Computed values

We ran HSE06 on trigonal BGa4InP6 (P3m1) and found that its calculated largest spacing between adjacent energy levels near the Fermi level is 0.958 eV and its calculated highest occupied to lowest unoccupied eigenvalue gap is 0.958 eV.
We ran GW (G0W0@r2SCAN) on an Ir_Ti center in LiNbO3-type MgO3Ti (12.5% Ir) (remark: doubtful) and found that its calculated largest spacing between adjacent energy levels near the Fermi level is 2.007 eV. When undoped MgO3Ti (R-3) is measured, the band gap is 3.7 eV (298 K).
When chalcopyrite ZnGeAs2 (I-42d) is calculated with mBJ, the calculated largest spacing between adjacent energy levels near the Fermi level is 1.123 eV and the calculated highest occupied to lowest unoccupied eigenvalue gap is 1.123 eV. In the lab, it shows a band gap of 1.15 eV (chalcopyrite, at Γ).
When a sheet of tantalum molybdenum rhenium sulfide (TaMoReS6) is calculated with r2SCAN, the calculated largest spacing between adjacent energy levels near the Fermi level is 1.133 eV and the calculated highest occupied to lowest unoccupied eigenvalue gap is 1.133 eV.
When triclinic Ag3As2NO7Sc (P1) (middle pair) is calculated with HSE06, the calculated largest spacing between adjacent energy levels near the Fermi level is 1.306 eV and the calculated highest occupied to lowest unoccupied eigenvalue gap is 1.306 eV.
We ran HSE06+D3 on a neutral In_Ga center (site 1 of 4) in trigonal indium gallium aluminum selenide (InGa4Al3Se8) (P3m1) (64-atom cell) and found that its calculated largest spacing between adjacent energy levels near the Fermi level is 1.865 eV and its calculated highest occupied to lowest unoccupied eigenvalue gap is 1.865 eV.
We ran HSE06 on tetragonal yttrium scandium nitride (YSc5N6) (P4/mmm) and found that its calculated largest spacing between adjacent energy levels near the Fermi level is 0.900 eV and its calculated highest occupied to lowest unoccupied eigenvalue gap is 0.900 eV.
When Cd6STe5 (C222) is calculated with B3LYP, the calculated largest spacing between adjacent energy levels near the Fermi level is 1.748 eV and the calculated highest occupied to lowest unoccupied eigenvalue gap is 1.748 eV.
When trigonal lithium strontium chromium fluoride (LiSrCrF6) (P312) is calculated with MS-B86bl, the calculated largest spacing between adjacent energy levels near the Fermi level is 3.460 eV and the calculated highest occupied to lowest unoccupied eigenvalue gap is 3.460 eV.
When LiNbO3-type LiO3Ta is calculated with revM11, the calculated largest spacing between adjacent energy levels near the Fermi level is 11.06 eV and the calculated highest occupied to lowest unoccupied eigenvalue gap is 11.06 eV. Experimentally, LiO3Ta (R3c) has a band gap of 4.7 eV.
We ran mTASK on a neutral V_In center in tetragonal AgGeInSe4 (I-4) (35-atom cell) and found that its calculated largest spacing between adjacent energy levels near the Fermi level is 0.898 eV and its calculated highest occupied to lowest unoccupied eigenvalue gap is 0.653 eV. Experiment gives undoped AgGeInSe4 (tetragonal) a band gap of 1.58 eV.
We ran HSE06 on a W_V center in triclinic bismuth vanadium oxide (Bi4V2O11) (P-1) (1 in 4) (remark: doubtful) and found that its calculated largest spacing between adjacent energy levels near the Fermi level is 2.439 eV.
We ran HSE06 on a W_Ta center in orthorhombic O4SbTa (Pnna) (1 in 8) and found that its calculated largest spacing between adjacent energy levels near the Fermi level is 2.130 eV, its calculated highest occupied to lowest unoccupied eigenvalue gap is 1.165 eV, its cell spin magnetic moment is 1 Bohr magnetons and its highest spin moment of any atom is 0.466 Bohr magnetons. When undoped O4SbTa (Pna21) is measured, the band gap is 3.7 eV (powder, diffuse reflectance).
We ran HSE06 on trigonal Al3As4In3P2 (P3m1) and found that its calculated largest spacing between adjacent energy levels near the Fermi level is 1.350 eV and its calculated highest occupied to lowest unoccupied eigenvalue gap is 1.350 eV.
When a P_O center (site 3 of 3) in monoclinic magnesium yttrium hafnium oxide (MgY2HfO6) (P21/c) (1 in 24) is calculated with TM, the calculated largest spacing between adjacent energy levels near the Fermi level is 2.395 eV and the calculated highest occupied to lowest unoccupied eigenvalue gap is 0.835 eV.
When a neutral V_O center (6-fold site) in orthorhombic calcium manganese oxide (Ca2MnO4) (Cmce) (28-atom cell) is calculated with HSE06 (remark: not the ground state), the calculated largest spacing between adjacent energy levels near the Fermi level is 0.616 eV, the calculated highest occupied to lowest unoccupied eigenvalue gap is 0.000 eV, the cell spin magnetic moment is 14 Bohr magnetons and the highest spin moment of any atom is 3.527 Bohr magnetons.
We ran HSE06 on a neutral As_Ga center in orthorhombic Al3As3GaSb (Pmm2) (32-atom cell) and found that its calculated largest spacing between adjacent energy levels near the Fermi level is 0.509 eV and its calculated highest occupied to lowest unoccupied eigenvalue gap is 0.509 eV.
When Si substituting for In in InPS2Se2 (P1) (1 in 6) is calculated with PBEsol (remark: doubtful: this method may have relaxed the cell to another structure than the given one), the calculated largest spacing between adjacent energy levels near the Fermi level is 1.526 eV.
When alpha-O5V2 (Pmmn) is calculated with TPSSh, the calculated largest spacing between adjacent energy levels near the Fermi level is 2.835 eV and the calculated highest occupied to lowest unoccupied eigenvalue gap is 2.835 eV. As measured, it has an optical gap of 2.2 eV (orthorhombic, single crystal, optical absorption edge).
We ran HSE06 on monoclinic indium gallium aluminum antimonide (In3Ga2AlSb6) (Pm) and found that its calculated largest spacing between adjacent energy levels near the Fermi level is 0.615 eV and its calculated highest occupied to lowest unoccupied eigenvalue gap is 0.615 eV.
We ran PBEsol on monoclinic Al3As2GaP2 (Pm) and found that its calculated largest spacing between adjacent energy levels near the Fermi level is 1.312 eV and its calculated highest occupied to lowest unoccupied eigenvalue gap is 1.312 eV.
When Mg substituting for Ca (site 1 of 2) in NaCa2AgBr6 (R3) (1 in 6) is calculated with GW (G0W0@r2SCAN), the calculated largest spacing between adjacent energy levels near the Fermi level is 5.335 eV and the calculated highest occupied to lowest unoccupied eigenvalue gap is 5.335 eV.
We ran DD-RSH-CAM on a neutral Tl vacancy in TlHSnF6 (P1) (36-atom cell) (remark: doubtful) and found that its calculated largest spacing between adjacent energy levels near the Fermi level is 4.101 eV.
When monoclinic scandium indium gallium nitride (Sc2In3Ga3N8) (Cm) is calculated with HISS, the calculated largest spacing between adjacent energy levels near the Fermi level is 2.906 eV and the calculated highest occupied to lowest unoccupied eigenvalue gap is 2.906 eV.